Calculated properties

In experiments on O4 Sn2 Ti1 (P42/mbc), the optical gap is 1.5 eV (roughly, the onset of the photovoltage, at an unstated temperature, by surface photovoltage spectroscopy, on a powder). PBE0 predicts that O4 Sn2 Ti1 (P42/mbc, #135) (+1.5% biaxial strain in the (001) plane) has a theoretical energy gap of 2.77 eV. Experiment gives La2CoO4 (Cmce) a volume of 13.50 Å³/atom (diffraction). PET-OMat-S (machine-learned potential) predicts that tetragonal La2CoO4 (I4/mmm, #139) has a cell volume per atom of 13.7 A^3/atom. N12 gives Cu6 Mn1 Mo1 (P-6m2, #187) (on the lattice of MoMnCo6) a DOS within ~0.2 eV of EF of 0.774 states/eV per atom, a near-EF spin polarization of -24.52 % and a max. atomic spin moment ms of 3.373 μB. r2SCAN+D3(BJ) gives C10H5ClF2P2OS (P-1, #2) a conduction-band effective mass of 4.13 m_0. LDA gives Ag2 La1 Pb2 (I4/mmm, #139) (remark: doubtful: it includes the strain energy of another functional's geometry) an E_form of -0.23 eV per atom. GGA-PBEsol predicts that In2 Lu1 Ni1 (Cmcm, #63) has a cell volume per atom of 19.4 A^3/atom. r2SCAN-L gives Co1 Cu3 Pt2 (Pmmm, #47) (+0.5% biaxial strain in the (001) plane) a DOS within ~0.2 eV of EF of 0.566 states/eV per atom, a near-EF spin polarization of -36.32 % and a max. atomic spin moment ms of 1.932 μB. GGA-PBEsol gives Ge7Se6Te (C2/m) an E_form of -0.21 eV per atom. In the lab, Se (α, blue, hexagonal, P3121) at ambient pressure shows a density of 4.79 g/cm³ (293 K). r2SCAN+D3(BJ) predicts that selenium (Se) (R-3m, #166) (at 2 GPa) has a lattice constant a of 3.348 Å, a c of 15.11 Å, a D_calc of 5.363 g/cm³, an average nearest-neighbor distance ⟨dNN⟩ of 2.152 Å, a d_min(Se–first shell) of 2.152 Å and a longest Se–neighbour distance in the first coordination sphere of 2.152 Å. r2SCAN+D3(BJ) predicts that GaNbF8 (Cmmm) has an E_form of -3.06 eV per atom. GGA-PBEsol predicts that Pb1 Sn1 Ti4 (P-6m2, #187) has a cell volume per atom of 18.1 A^3/atom. HSE06 gives N1 O1 P1 (Cc, #9) a lattice constant a of 6.619 Å, a b lattice parameter of 6.626 Å, a c of 4.635 Å, a D_calc of 2.642 g/cm³, an average nearest-neighbor distance ⟨dNN⟩ of 1.563 Å and an angle between the a and c axes of the conventional cell of 131.0 °.